Calculated properties

LAK run on MgBeSi2As4 in I-4, -1% biaxial strain in the (001) plane finished: mh* (harmonic average over directions) = 0.304 mₑ, E(ε) − E(0) = 1.689 meV atom⁻¹, mean biaxial stress (tension positive) = -1.242 GPa
r²SCAN+rVV10 run on C6H11F6N2P in P21/c, at 2 GPa (remark: doubtful) finished: mh* (harmonic average over directions) = 6.211 mₑ
GGA-PBEsol run on MgSnH₆ in P312 (remark: doubtful) finished: mh* (harmonic average over directions) = 0.792 mₑ
rVV10 run on C5H5NO in P41212, at 4 GPa finished: mh* (harmonic average over directions) = 2.547 mₑ
GGA-PBEsol run on NaZrPO₅ in C2/c, +2.4% equibiaxial strain in (001) (remark: doubtful) finished: mh* (harmonic average over directions) = 0.864 mₑ
GGA-PBEsol run on Ba₃Sc₂Cu₂O₅S₂ in I4/mmm, -1% equibiaxial strain in (110) finished: mh* (harmonic average over directions) = 1.094 mₑ, E(ε) − E(0) = 2.015 meV atom⁻¹, mean biaxial stress (tension positive) = -1.825 GPa
rev-vdW-DF2 run on InGa3P4 in P3m1, -3% biaxial strain in the (10-10) plane, other dimensions held finished: mh* (harmonic average over directions) = 0.297 mₑ, E(ε) − E(0) = 24.68 meV atom⁻¹, mean biaxial stress (tension positive) = -6.298 GPa
BEEF-vdW run on SrBi₂TiO₆ in R3 finished: mh* (harmonic average over directions) = 3.010 mₑ, median photon energy of the optical transitions = 5.532 eV
GGA-PBEsol run on MgCd4Zn2Te7 in Imm2, +1% uniaxial strain along [100] finished: mh* (harmonic average over directions) = 0.198 mₑ, E(ε) − E(0) = 0.388 meV atom⁻¹, stress along the uniaxial loading direction (positive for tension) = 0.437 GPa
rVV10 run on YBrClI in P-1, +1% uniaxial strain along [010] finished: mh* (harmonic average over directions) = 3.729 mₑ, E(ε) − E(0) = 0.475 meV atom⁻¹, stress along the uniaxial loading direction (positive for tension) = 0.487 GPa
GGA-PBEsol run on ScSb₂O₄Cl in P4/mmm finished: mh* (harmonic average over directions) = 0.675 mₑ, polycrystalline shear modulus in the Voigt-Reuss-Hill approximation = 52.31 GPa, aggregate Young's modulus Y (VRH) = 132.1 GPa, C11 = 207.9 GPa, C12 = 127.7 GPa
r²SCAN run on Ni₂FeTaO₆ in R3 (remark: doubtful) finished: mh* (harmonic average over directions) = 2.606 mₑ
WC run on anti-K2NiF4-type Ca₄Bi₂O, +1.5% [100] uniaxial strain finished: mh* (harmonic average over directions) = 0.170 mₑ, E(ε) − E(0) = 1.626 meV atom⁻¹, stress along the uniaxial loading direction (positive for tension) = 1.325 GPa
PBEsol+D3(BJ) run on C₁₇H₁₀N₅O₈Se₄ in P1̄, constrained to the C₁₇H₁₀N₅O₈S₄ lattice finished: mh* (harmonic average over directions) = 1.991 mₑ
GGA-PBEsol run on Al4SnSb2Se in I-42m finished: mh* (harmonic average over directions) = 0.220 mₑ, polycrystalline shear modulus in the Voigt-Reuss-Hill approximation = 26.75 GPa, aggregate Young's modulus Y (VRH) = 68.46 GPa, C11 = 75.87 GPa, C12 = 41.06 GPa
r²SCAN run on LiCdPS₄ in I4̄ finished: mh* (harmonic average over directions) = 1.055 mₑ
r²SCAN run on YGa₃B₄O₁₂ in R32, at p = 16 GPa (remark: doubtful) finished: mh* (harmonic average over directions) = 4.163 mₑ
mBJ run on wolframite-type indium tantalate, -1% equibiaxial strain in (010) finished: mh* (harmonic average over directions) = 2.386 mₑ
GGA-PBEsol run on Rb₂CaF₂I₂ in I4/mmm finished: mh* (harmonic average over directions) = 0.926 mₑ, polycrystalline shear modulus in the Voigt-Reuss-Hill approximation = 12.99 GPa, aggregate Young's modulus Y (VRH) = 32.10 GPa, C11 = 48.09 GPa, C12 = 27.35 GPa
SCAN run on zinc-blende CdSe in F-43m, +0.8% biaxial strain in the (110) plane finished: mh* (harmonic average over directions) = 0.223 mₑ, E(ε) − E(0) = 0.735 meV atom⁻¹, mean biaxial stress (tension positive) = 0.623 GPa [lab value: unstrained CdSe (P63mc): hole mass 0.6 m_e]
GGA-PBEsol run on BeZn₄S₅ in R3m finished: mh* (harmonic average over directions) = 0.417 mₑ
MGGAC run on Na₂InBiI₆ in R3 finished: mh* (harmonic average over directions) = 0.480 mₑ
mTASK run on ordered Sc₂Se₁.₅Te₁.₅ in R3̄m finished: mh* (harmonic average over directions) = 0.397 mₑ
HSE run on Ba₂TiSnO₆ in P4/mmm, +5.4% [001]/[110] shear strain (remark: doubtful) finished: mh* (harmonic average over directions) = 1.116 mₑ
GGA-PBEsol run on CdZn₅Se₄Te₂ in P31m, +1.6% equibiaxial strain in (0001) finished: mh* (harmonic average over directions) = 0.199 mₑ, E(ε) − E(0) = 4.072 meV atom⁻¹, mean biaxial stress (tension positive) = 1.724 GPa
TASK run on BaZn₂O₃ in Immm finished: mh* (harmonic average over directions) = 0.974 mₑ
r²SCAN+rVV10 run on PbLaFeSnO₆ in Pc (remark: not the ground state; doubtful) finished: mh* (harmonic average over directions) = 1.430 mₑ
GLLB-SC run on beta-PbO in Pbcm, +1.6% uniaxial strain along [001] (remark: doubtful) finished: mh* (harmonic average over directions) = 5.164 mₑ
optPBE-vdW run on In₂Al₄As₃P₃ in P3m1, +1.5% biaxial strain in (0001), no Poisson relaxation finished: mh* (harmonic average over directions) = 0.243 mₑ
r²SCAN run on cubic perovskite cesium lead tribromide, -0.5% [110] uniaxial strain finished: mh* (harmonic average over directions) = 0.177 mₑ, E(ε) − E(0) = 0.062 meV atom⁻¹, stress along the uniaxial loading direction (positive for tension) = -0.081 GPa [lab value: unstrained CsPbBr3 (Pnma): hole mass 0.26 m_e (angle-resolved photoelectron spectroscopy)]
r²SCAN+D4 run on C6H4BrNO in P21, at 4 GPa finished: mh* (harmonic average over directions) = 3.258 mₑ
GGA-PBEsol run on Hf₂RuPdP₂ in Ama2 finished: mh* (harmonic average over directions) = 0.530 mₑ, total energy with respect to the I4̄2d-ordered phase = 5.082 meV atom⁻¹